Calculated properties

TiVW2 (P2/m, monoclinic) | DFT-PBE | crystal density: 12.49 g/cm³ | avg. NN distance rNN: 2.661 angstrom | a: 5.192 angstrom | cell length b: 4.403 angstrom | lattice parameter c: 5.504 angstrom | lattice angle β of the conventional cell: 99.81 °
Sr2HfSiO6 (Fm-3m, cubic) | WC | effective mass of electrons: 0.69 m_0
Ag2HgGeS4 (I-4, tetragonal) | PBE+D3(BJ) (remark: doubtful) | directional harmonic mean hole mass ⟨1/mh*⟩⁻¹: 1.229 m_0
SnO (Pmn2_1, orthorhombic), +2.4% biaxial strain in the (010) plane | rVV10 | a: 3.491 angstrom | cell length b: 5.811 angstrom | lattice parameter c: 4.021 angstrom | crystal density: 5.484 g/cm³ | avg. NN distance rNN: 2.156 angstrom | minimum first-shell distance around O: 2.156 angstrom [expt.: unstrained SnO (romarchite, P4/nmm): density 6.398 g/cm³ (X-ray density)]
TiMoN2 (Cc, monoclinic), +0.75% biaxial strain in the (100) plane | DFT (r2SCAN) | distance from N to its farthest first-shell neighbor: 2.230 angstrom | relative change in the (100) interplanar spacing: -0.650 %
GeSnO3 (Pm-3m, cubic) | DFT-PBEsol | mean atomic volume: 12.8 Å³ per atom
ScRu (Pm-3m, cubic), on the lattice of ScPt | DFT-PBE | elastic constant C44: 30.52 GPa | isotropic Poisson ratio (VRH): 0.321 | speed of sound (longitudinal, polycrystalline): 4.757 km/s | shear sound speed (polycrystalline): 2.444 km/s | elastic-constant Debye temperature TD: 310.8 K
wurtzite MgTe | DFT (r2SCAN) | directional harmonic mean hole mass ⟨1/mh*⟩⁻¹: 0.512 m_0
wurtzite Si0.5Ge0.5 | WC (remark: doubtful: it includes the strain energy of another functional's geometry) | E − E(P3m1): 9.52 meV/atom
Zn2SeTe (R3m) | DFT-PBEsol | mean atomic volume: 25.1 Å³ per atom
CuFeMnO4 (Cmcm, orthorhombic) | PBE+U | mean atomic volume: 11.1 Å³ per atom
Na2AuP (Cmcm, orthorhombic), -0.5% uniaxial strain along [001] | DFT-PBE | strain-induced change in total energy: 0.090 meV/atom | uniaxial stress (tension positive): -0.136 GPa
HfZrCN (R3m, rhombohedral), -0.75% biaxial strain in the (0001) plane | PET-OMAD-S (machine-learned potential) | strain-induced change in total energy: 1.958 meV/atom | mean biaxial stress (tension positive): -3.472 GPa
hcp Ru (P63/mmc), -3.6% biaxial strain in the (11-20) plane, other dimensions held | GFN1-xTB (tight binding) | wavenumber of the lowest-lying optical phonon at the Brillouin zone centre (negative if imaginary): 189.9 cm-1
Hf2Zr3N5 (C2/m) | DFT-PBEsol | N(E) within ~0.2 eV of EF: 0.320 states/eV per atom
ordered InP0.5As0.5 (P-4m2, tetragonal) | PET-OMAD-S (machine-learned potential) | configurational energy (R3m ordering taken as zero): -1.634 meV/atom
ScPO4 (I-4, tetragonal), +2.4% biaxial strain in the (001) plane, other dimensions held | DFT-PBE | strain-induced change in total energy: 13.86 meV/atom | mean biaxial stress (tension positive): 4.050 GPa
Fe6TeSe5 (R3), at 8 GPa | DFT-PBE (remark: doubtful) | lattice parameter c: 17.30 angstrom | minimum first-shell distance around Te: 2.740 angstrom | distance from Te to its farthest first-shell neighbor: 2.741 angstrom
FePt2Mn (Pmmm) | PET-OMat-S (machine-learned potential) (remark: not the ground state) | Hill shear modulus: 80.94 GPa | E_Hill: 210.1 GPa | isotropic Poisson ratio (VRH): 0.298 | speed of sound (longitudinal, polycrystalline): 4.421 km/s | shear sound speed (polycrystalline): 2.371 km/s | elastic-constant Debye temperature TD: 323.7 K
ZrSiO4 (Cmmm, orthorhombic) | hybrid DFT (HSE06) | calculated direct band gap: 3.092 eV
rock-salt SiC | PBE+rVV10L | N(E) within ~0.2 eV of EF: 0.120 states/eV per atom
wurtzite BeS | PBE+D2 | elastic constant C33: 229.9 GPa | elastic constant C44: 57.44 GPa
ScInSe2Te, sheet | DFT (r2SCAN) (remark: doubtful) | valence band maximum below the vacuum level: 5.30 eV
Cu3Co3Ni4 (P4mm) | DFT (LDA) (remark: doubtful: it includes the strain energy of another functional's geometry) | ΔHf: 0.08 eV/atom
La2LuAlO6 (C2/m, monoclinic), +1.6% uniaxial strain along [001], other dimensions held | TPSS | effective mass of electrons: 1.05 m_0
α-GaN, +2% biaxial strain in the (0001) plane, other dimensions held | DFT (r2SCAN) | calculated direct band gap: 2.057 eV [expt.: unstrained GaN (P63mc): band gap 3.34 eV]
Ru4Ir (P-3m1, trigonal) | PET-OMat-S (machine-learned potential) | ΔHf: -0.01 eV/atom
tetragonal Pt2Si, +0.8% biaxial strain in the (110) plane | DFT-PBE | a: 3.976 angstrom | lattice parameter c: 6.068 angstrom | crystal density: 14.48 g/cm³ | avg. NN distance rNN: 2.501 angstrom | minimum first-shell distance around Si: 2.501 angstrom | distance from Si to its farthest first-shell neighbor: 2.501 angstrom [expt.: unstrained Pt2Si (tetragonal, I4/mmm): a = 3.93, c = 5.91 Å; unstrained Pt2Si (α, ZrH2 type, I4/mmm): density 15.196 g/cm³ (at 34 at.% Si, X-ray density)]
Hf2Zr2CN2 (R3m), +1.5% biaxial strain in the (0001) plane, other dimensions held | DFT-PBEsol | N(E) within ~0.2 eV of EF: 0.447 states/eV per atom | strain-induced change in total energy: 8.766 meV/atom | mean biaxial stress (tension positive): 6.773 GPa
diaspore (HAlO2) | DFT (r2SCAN) | calculated direct band gap: 6.578 eV
In5NP2As2 (R3m, rhombohedral) | DFT-PBE | ΔHf: -0.05 eV/atom
AgLuS2 (R-3m) | PET-MAD-S 1.6 (machine-learned potential) (remark: without LO-TO splitting) | top zone-centre optical mode: 281 cm-1